| Compound | Space group | Case | Theory | Remark | Result | measured |
|---|---|---|---|---|---|---|
| Ni<sub>2</sub>SiO<sub>4</sub> | Fd-3m | -1.5% uniaxial strain along [111], other dimensions held | PBEsol | - | net magnetization 0.57 μB/atom | - |
| C<sub>19</sub>H<sub>14</sub>F<sub>6</sub>N<sub>2</sub> | P-1 | at 1.5 GPa | r²SCAN+D3(BJ) | doubtful: the cell isn't fully relaxed | conduction-band effective mass 9.19 m0 | - |
| Mn<sub>2</sub>B | I4/mcm | at 4 GPa | PBEsol | - | mean density of states in a window of roughly ±0.2 eV centred on E<sub>F</sub> 0.801 states/eV per atom | - |
| Sc8Ge4O | R-3m | at 5 GPa | PBEsol | doubtful: the average over energy may be far from the value at the Fermi level itself, and can even change the other way | mean density of states in a window of roughly ±0.4 eV centred on E<sub>F</sub> 0.846 states/eV per atom | - |
| Ca2Cu2Zn | Immm | - | MACE-MPA-0 (machine-learned potential) | - | ΔH<sub>f</sub> -0.20 eV per atom | - |
| Ir<sub>2</sub>NiCuAl<sub>4</sub> | Amm2 | - | PBEsol | without LO-TO splitting | top zone-centre optical mode 385 1/cm | - |
| PbHfSiO<sub>5</sub> | C2/c | +1.5% biaxial strain in the (100) plane, other dimensions held | r2SCAN | doubtful | conduction-band effective mass 1.40 m0 | - |
| AgCu<sub>2</sub>Ru<sub>5</sub> | Cm | - | r2SCAN | - | mean distance between the Ru site and its first-shell neighbors 2.704 angstrom | - |
| InAl4As4Sb | I-4m2 | +2.4% biaxial strain in the (001) plane | HSE06 | - | calculated band-gap energy 1.58 eV | - |
| HfTaS2Se2 | C2/m, No. 12 | -0.75% (100) biaxial strain | OFR2 | - | mean density of states in a window of roughly ±0.2 eV centred on E<sub>F</sub> 0.355 states/eV per atom | - |
| Fe3Co2 | P-3m1 | - | MACE-MPA-0 (machine-learned potential) | - | ΔH<sub>f</sub> 0.28 eV per atom | - |
| ZrAgF<sub>6</sub> | Fm-3m | - | r²SCAN-L | - | ΔH<sub>f</sub> -2.80 eV per atom | - |
| MgCd<sub>2</sub>O<sub>3</sub> | P3m1 | - | PBEsol | - | atomic volume 14.7 Å³/atom | - |
| LaIrSbO<sub>6</sub> | P-31c | - | PBEsol | - | atomic volume 13.9 Å³/atom | - |
| CsKZn2P2 | P-3m1 | - | r2SCAN | - | lowest Γ-point phonon frequency excluding acoustic modes (imaginary reported as negative) 51.06 1/cm | - |
| UAs2 | Pnma | +3.6% biaxial strain in the (100) plane | LDA | - | net magnetization 0.66 μB/atom | - |
| cubic perovskite SrNbO<sub>3</sub> | - | - | r2SCAN | - | atomic volume 13.2 Å³/atom | SrNbO3 (Pnma): volume = 13.07 Å³/atom (diffraction) |
| Mg<sub>2</sub>ZrTiN<sub>4</sub> | P2/m | - | SevenNet-0 (machine-learned potential) | - | lowest Γ-point phonon frequency excluding acoustic modes (imaginary reported as negative) -54.00 1/cm | - |
| HfRu<sub>3</sub>C | Pm-3m | - | PBEsol | - | mean density of states in a window of roughly ±0.2 eV centred on E<sub>F</sub> 0.281 states/eV per atom | - |
| C<sub>12</sub>H<sub>16</sub>CdN<sub>2</sub>O<sub>8</sub> | C2/m | at 1.5 GPa | r²SCAN+D3(BJ) | - | calculated band-gap energy 3.55 eV | - |
| Co<sub>8</sub>P<sub>8</sub>Te<sub>5</sub>Se<sub>3</sub> | P1 | -3% biaxial strain in the (001) plane | TPSSh | - | calculated band-gap energy 1.02 eV | - |
| PtAlO<sub>4</sub> | Cmmm | - | r2SCAN | - | atomic volume 9.9 Å³/atom | - |
| A15 Ti<sub>3</sub>Ir | - | - | PBEsol+DMFT | - | calculated band-gap energy 0.00 eV | band gap = 0 eV (A15, a metal, no gap) |
| SrPdPt<sub>2</sub>O<sub>6</sub> | Cmmm | - | LAK | - | calculated band-gap energy 0.33 eV | - |